Q: What does PET-OMat-S (machine-learned potential) give for MnFeAl2 (Fm-3m)?
A: The volume is 12.3 Å^3/atom.

Q: What does r²SCAN give for tetragonal rutile tin dioxide (-1.5% uniaxial strain along [110]) (remark: without LO-TO splitting)?
A: The maximum zone-center phonon frequency (no LO-TO splitting) is 782 cm-1.
In the lab, unstrained SnO2 (rutile (cassiterite), P42/mnm) shows a highest zone-centre phonon of 773 cm⁻¹ (Raman).